| crystal | symmetry | system | method | remark | result | expt. |
|---|---|---|---|---|---|---|
| Pt3PdGe2Si2 | Pm | (010) biaxial strain, ε = +0.75% | DFT (r2SCAN) | - | lattice constant a 5.717 Å; b-axis lattice constant 3.598 Å; c 6.157 Å; mass per unit volume 11.71 g/cm³; average distance from each atom to its closest neighbor 2.450 Å; shortest bond length from Pt to its first coordination sphere 2.399 Å | - |
| AuCr2GaO4 | C2/m | - | DFT-PBEsol | not the ground state | lattice constant a 12.63 Å; b-axis lattice constant 2.928 Å; c 5.020 Å; mass per unit volume 7.850 g/cm³; average distance from each atom to its closest neighbor 1.997 Å; β (conventional cell) 97.79 ° | - |
| Ca2LaCP | P4mm | +1.5% biaxial strain in the (001) plane | DFT (r2SCAN) | - | lattice constant a 4.684 Å; c 5.913 Å; mass per unit volume 3.354 g/cm³; average distance from each atom to its closest neighbor 2.497 Å; shortest bond length from La to its first coordination sphere 2.252 Å; longest center-to-vertex distance in the La coordination polyhedron 2.252 Å | - |
| MgGeN2 | P3m1 | (0001) biaxial strain, ε = +0.8% | DFT-PBEsol | - | lattice constant a 3.235 Å; c 5.348 Å; mass per unit volume 4.281 g/cm³; average distance from each atom to its closest neighbor 1.881 Å; shortest bond length from Mg to its first coordination sphere 1.995 Å; longest center-to-vertex distance in the Mg coordination polyhedron 2.149 Å | unstrained MgGeN2 (Pna21): density = 4.41 g/cm³ (X-ray density, X-ray powder diffraction) |
| wurtzite CdTe | P63mc | under 0.5 GPa | DFT-PBE | - | lattice constant a 4.651 Å; c 7.628 Å; mass per unit volume 5.579 g/cm³; average distance from each atom to its closest neighbor 2.851 Å; shortest bond length from Cd to its first coordination sphere 2.851 Å; longest center-to-vertex distance in the Cd coordination polyhedron 2.856 Å | CdTe (P63mc) at ambient pressure: a = 4.57, c = 7.47 Å; CdTe (wurtzite, P63mc) at ambient pressure: density = 5.9 g/cm³ (300 K) |
| SrIn2SbP | P63mc | uniaxially strained by +0.5% along [0001] | DFT-PBE | - | lattice constant a 4.381 Å; c 18.71 Å; mass per unit volume 5.019 g/cm³; average distance from each atom to its closest neighbor 2.866 Å; shortest bond length from Sb to its first coordination sphere 2.846 Å; longest center-to-vertex distance in the Sb coordination polyhedron 2.846 Å | - |
| ordered YIn0.5Ga0.5O3 | P-6m2 | uniaxially strained by -2% along [1-100] | DFT-PBEsol | - | lattice constant a 3.543 Å; c 11.89 Å; mass per unit volume 5.810 g/cm³; average distance from each atom to its closest neighbor 2.053 Å; shortest bond length from Y to its first coordination sphere 2.259 Å; longest center-to-vertex distance in the Y coordination polyhedron 2.298 Å | - |
| thortveitite-type In2Ge2O7 | C2/m | -1.5% uniaxial strain along [001] | DFT-PBEsol | - | lattice constant a 6.684 Å; b-axis lattice constant 8.928 Å; c 4.886 Å; mass per unit volume 5.670 g/cm³; average distance from each atom to its closest neighbor 1.821 Å; shortest bond length from Ge to its first coordination sphere 1.732 Å | In2Ge2O7 (C2/m): a = 6.647, b = 8.773, c = 4.918 Å (300 K, X-ray diffraction, on the paper's own axes) |
| KLaSn2O6 | P4/mmm | -2% uniaxial strain along [001] | DFT-PBEsol | - | lattice constant a 4.070 Å; c 8.021 Å; mass per unit volume 6.391 g/cm³; average distance from each atom to its closest neighbor 2.175 Å; shortest bond length from Sn to its first coordination sphere 1.980 Å; longest center-to-vertex distance in the Sn coordination polyhedron 2.057 Å | - |
| FeCoNi | I4mm | - | DFT-PBEsol | - | lattice constant a 2.455 Å; c 10.63 Å; mass per unit volume 8.999 g/cm³; average distance from each atom to its closest neighbor 2.450 Å | - |
| ordered ZnS0.75Se0.25 | P3m1 | (0001) biaxial strain, ε = -1% | DFT-PBE | - | lattice constant a 3.861 Å; c 25.68 Å; mass per unit volume 4.374 g/cm³; average distance from each atom to its closest neighbor 2.365 Å; shortest bond length from S to its first coordination sphere 2.348 Å; longest center-to-vertex distance in the S coordination polyhedron 2.363 Å | - |
| ordered W0.75Mo0.25Se3 | P4 | under 1 GPa | PBE+D3(BJ) | - | lattice constant a 6.205 Å; c 11.00 Å; mass per unit volume 6.255 g/cm³; average distance from each atom to its closest neighbor 2.351 Å; shortest bond length from W to its first coordination sphere 2.250 Å; longest center-to-vertex distance in the W coordination polyhedron 2.456 Å | - |